- Sc4Pd3PtBi4 in P-43m: DFT (r2SCAN) (remark: without LO-TO splitting) maximum zone-center phonon frequency (no LO-TO splitting) 221 1/cm
- herzenbergite (SnS), (100) plane strained biaxially by -1%: DFT (r2SCAN) (remark: without LO-TO splitting) maximum zone-center phonon frequency (no LO-TO splitting) 293 1/cm
- Ga$_2$Li$_2$Se$_3$Te in C2, (010) plane strained biaxially by +2%: DFT (PBEsol) (remark: without LO-TO splitting) maximum zone-center phonon frequency (no LO-TO splitting) 334 1/cm
- PbSn$_2$Si$_5$ in Cmm2: DFT (r2SCAN) (remark: without LO-TO splitting) maximum zone-center phonon frequency (no LO-TO splitting) 422 1/cm
- In$_5$Cu in P4/mmm: PET-OMat-S (machine-learned potential) (remark: without LO-TO splitting) maximum zone-center phonon frequency (no LO-TO splitting) 129 1/cm
- Ca$_2$GeTe$_2$F$_2$ in P$\bar{4}$m2: PBEsol+SOC (remark: without LO-TO splitting) maximum zone-center phonon frequency (no LO-TO splitting) 289 1/cm
- Sn$_3$Ni$_2$ in P6$_3$/mmc: DFT (PBEsol) (remark: without LO-TO splitting) maximum zone-center phonon frequency (no LO-TO splitting) 217 1/cm
- InMgBr$_2$Cl in P4/mmm, +1% uniaxial strain parallel to [110]: hybrid DFT (HSE06) (remark: without LO-TO splitting) maximum zone-center phonon frequency (no LO-TO splitting) 309 1/cm
- rhombohedral Al$_4$C$_3$, shear strain of +3.6% between the [0001] and [11$\bar{2}$0] directions: DFT (r2SCAN) (remark: without LO-TO splitting) maximum zone-center phonon frequency (no LO-TO splitting) 883 1/cm [experimental value: Al4C3 (R-3m): highest zone-centre phonon 864 cm⁻¹ (the highest of six Raman-active modes, at room temperature, by Raman spectroscopy, on a powder)]
- TiLi$_2$K$_2$Se$_4$ in C222: DFT (r2SCAN) (remark: without LO-TO splitting) maximum zone-center phonon frequency (no LO-TO splitting) 449 1/cm
- NbRb$_2$SeCl$_5$ in I4mm, external pressure of 6 GPa: DFT (PBEsol) (remark: without LO-TO splitting) maximum zone-center phonon frequency (no LO-TO splitting) 363 1/cm
- ZnAl2SiP4 in I-42m: DFT (r2SCAN) (remark: without LO-TO splitting) maximum zone-center phonon frequency (no LO-TO splitting) 477 1/cm
- Pd$_3$Ir in Pm$\bar{3}$m: DFT (PBEsol) (remark: without LO-TO splitting) maximum zone-center phonon frequency (no LO-TO splitting) 233 1/cm
- PtIr in P4/nmm, in the FePt lattice: DFT (PBEsol) (remark: without LO-TO splitting) maximum zone-center phonon frequency (no LO-TO splitting) 252 1/cm
- Be2HgZnTe4 in P3m1: DFT (r2SCAN) (remark: without LO-TO splitting) maximum zone-center phonon frequency (no LO-TO splitting) 479 1/cm
- Ga$_2$ZnCuSr in I$\bar{4}$m2: hybrid DFT (HSE06) (remark: without LO-TO splitting) maximum zone-center phonon frequency (no LO-TO splitting) 196 1/cm
- W$_5$TaTi$_2$ in C2/m, (001) plane strained biaxially by +1.5%: EAM (force field) (remark: without LO-TO splitting) maximum zone-center phonon frequency (no LO-TO splitting) 284 1/cm
- PdTl2Cl6 in Fm-3m: DFT (r2SCAN) (remark: without LO-TO splitting) maximum zone-center phonon frequency (no LO-TO splitting) 338 1/cm
- Al$_2$Nb$_2$Zr in P4/mbm: MACE-MPA-0 (machine-learned potential) (remark: without LO-TO splitting) maximum zone-center phonon frequency (no LO-TO splitting) 366 1/cm
- CdZnAg$_2$Au$_4$ in I4/mmm, uniaxially strained by +3% along [110], zero transverse strain: PET-MAD-S 1.6 (machine-learned potential) (remark: without LO-TO splitting) maximum zone-center phonon frequency (no LO-TO splitting) 145 1/cm
- Hg$_2$Mg$_2$SeTe$_3$ in P3m1, in the Cd$_2$Hg$_2$SeTe$_3$ lattice: DFT (PBEsol) (remark: without LO-TO splitting) maximum zone-center phonon frequency (no LO-TO splitting) 263 1/cm
- PbNi$_2$Sc in Fm$\bar{3}$m: hybrid DFT (HSE06) (remark: without LO-TO splitting) maximum zone-center phonon frequency (no LO-TO splitting) 222 1/cm
- Zn$_3$Cd$_2$SSe$_4$ in R3m, (11$\bar{2}$0) plane strained biaxially by -1.5%: Stillinger-Weber (force field) (remark: without LO-TO splitting) maximum zone-center phonon frequency (no LO-TO splitting) 430 1/cm
- TiMoSiGe$_3$ in C2, (010) biaxial strain, ε$_∥$ = -2.25%, ε$_⊥$ = 0: DFT (r2SCAN) (remark: without LO-TO splitting) maximum zone-center phonon frequency (no LO-TO splitting) 402 1/cm